DFT results

We ran LDA on In2Al2NAs3 (Pm) (+2.4% uniaxial strain along [100]) and found that its density of states within about 0.2 eV of the Fermi energy is 0.087 states/eV per atom, its elastic strain energy is 2.233 meV atom⁻¹ and its tension-positive uniaxial stress is 1.513 GPa.
When silicon dicarbide (SiC2) (P-3m1) is calculated with PET-OMAD-S (machine-learned potential) (remark: without LO-TO splitting), the highest phonon wavenumber at q = 0 (without LO–TO splitting) is 1148 cm⁻¹.
We ran RPBE on L10 NiFe (P4/mmm) and found that its V/N is 11.7 Å³ per atom. When it is measured, the volume is 11.49 Å³/atom (diffraction).
When LAO (LaAlO3) (I4/mcm) (ε_[001] = +1.5%, uniaxial) is calculated with PBE, the V/N is 11.2 Å³ per atom. In the lab, unstrained LaAlO3 (Pm-3m) shows a volume of 11.08 Å³/atom (diffraction).
When ordered GaSe0.25S0.75 (P-3m1) (P-3m1 site ordering, fraction of unlike pairs = 0%) is calculated with PBE+D3(BJ), the calculated energy gap is 1.36 eV.
When Zn3SSe2 (P-3m1) is calculated with LDA (remark: doubtful), the density of states within about 0.2 eV of the Fermi energy is 0.309 states/eV per atom.
We ran PBE on niobium phosphide (NbP) (I4_1md) (ε_biax = -1.5% in the (110) plane) and found that its lowest q = 0 optical phonon frequency ν_opt (minus sign if imaginary) is 183.6 cm⁻¹.
When InSbPAs (Pmm2) is calculated with PBEsol (remark: doubtful), the mean Fermi speed is 6.418 10⁵ m/s.
We ran r2SCAN on AgCu2FeF7 (C2/c) and found that its magnetic moment is 0.00 μ_B/atom.
We ran PBEsol on sodium ferrite (NaFeO2) (C2/m) (ε = +2% along [001], all other strain components zero) and found that its average distance from each atom to its closest neighbor is 2.096 Å, its shortest Na nearest-neighbour distance is 2.369 Å and its maximum first-shell Na–neighbour separation r_max is 2.419 Å.
We ran rev-vdW-DF2 on Ge8S3Se3Te2 (Pm) and found that its electron band mass is 0.26 m0.
We ran PBE on a sheet of NbSSe and found that its average distance from each atom to its closest neighbor is 2.515 Å, its distance between the outermost atomic planes is 3.416 Å, its unit cell dimension a is 3.409 Å, its length of lattice vector b is 17.72 Å and its ⟨dNN⟩ (Nb site, 6-fold coordination) is 2.549 Å.
When VNiP (F-43m) is calculated with PBE, the magnetic moment is 0.61 μ_B/atom.
When ordered Ga0.75Al0.25P (P3m1) is calculated with HSE06@PBE, the calculated energy gap is 2.17 eV.
When Hf3TiO8 (Amm2) is calculated with PBEsol, the formation energy per atom is -3.47 eV/atom.
When CuAgInSn (P3m1) (ε_biax = +1% in the (10-10) plane) is calculated with MACE-MPA-0 (machine-learned potential), the V/N is 22.7 Å³ per atom.
We ran rigid-ion Morse (force field) on 6H-BTO (ε_[0001] = +1%, uniaxial) and found that its elastic strain energy is 1.174 meV atom⁻¹ and its tension-positive uniaxial stress is 2.813 GPa.
We ran revTPSS on Hg3PO4I (P2_13) (remark: doubtful: it includes the strain energy of another functional's geometry) and found that its formation energy per atom is -1.02 eV/atom.
When IrFe (R-3m) is calculated with SevenNet-0 (machine-learned potential), the V/N is 12.7 Å³ per atom.
We ran PBE on ordered Zr0.5Ti0.5Si2 (F222) and found that its formation energy per atom is -0.53 eV/atom.
We ran PET-MAD-S 1.6 (machine-learned potential) on wurtzite cadmium selenide (ε_biax = +0.8% in the (0001) plane) and found that its V/N is 29.1 Å³ per atom. When unstrained CdSe (P63mc) is measured, the volume is 28.05 Å³/atom (diffraction).
When ordered InSe0.5S0.5 (P6_3mc) is calculated with PBEsol+D3, the formation energy per atom is -0.58 eV/atom.
When ordered ZnS0.875Se0.125 (Pm) (ε_[010] = +1.5%, uniaxial) is calculated with PBE, the calculated lowest direct band-gap energy E_dir is 1.816 eV.
We ran LDA on CaNi4S8 (R-3m) (remark: not the ground state) and found that its density of states within about 0.4 eV of the Fermi energy is 0.609 states/eV per atom and its largest on-site spin moment is 0.000 Bohr magnetons.
When 1H-CaAlSi (P-6m2) (+0.5% biaxial strain in the (0001) plane) is calculated with MACE-MPA-0 (machine-learned potential), the elastic strain energy is 0.646 meV atom⁻¹ and the average in-plane stress (tensile positive) is 0.913 GPa.
We ran PET-OMat-S (machine-learned potential) on HfNiAl (P-62m) and found that its formation energy per atom is -0.64 eV/atom.
We ran PBE+D3(BJ) on Ti2CO2 (I-4m2) (ε_biax = +1.2% in the (110) plane) and found that its V/N is 12.7 Å³ per atom.
We ran LDA on Ta2Mo4CN5 (P3m1) (+2% biaxial strain in (0001), no Poisson relaxation) and found that its density of states within about 0.4 eV of the Fermi energy is 0.411 states/eV per atom.
We ran LAK on Ru4Co3 (R3) (at p = 10 GPa) and found that its density of states within about 0.2 eV of the Fermi energy is 1.240 states/eV per atom.
We ran SCAN on PdMnSb (I-4m2) (remark: not the ground state; doubtful: it includes the strain energy of another functional's geometry) and found that its formation energy per atom is -0.48 eV/atom.
When LaTiAl4 (P6/mmm) (ε = +4.5% along [11-20], all other strain components zero) is calculated with PBEsol, the lowest q = 0 optical phonon frequency ν_opt (minus sign if imaginary) is 121.5 cm⁻¹.
When TiF (P63mc) (at 10 GPa) is calculated with PBEsol, the density of states within about 0.2 eV of the Fermi energy is 0.642 states/eV per atom, the spin polarisation in the vicinity of the Fermi level is -16.11 % and the largest on-site spin moment is 0.444 Bohr magnetons.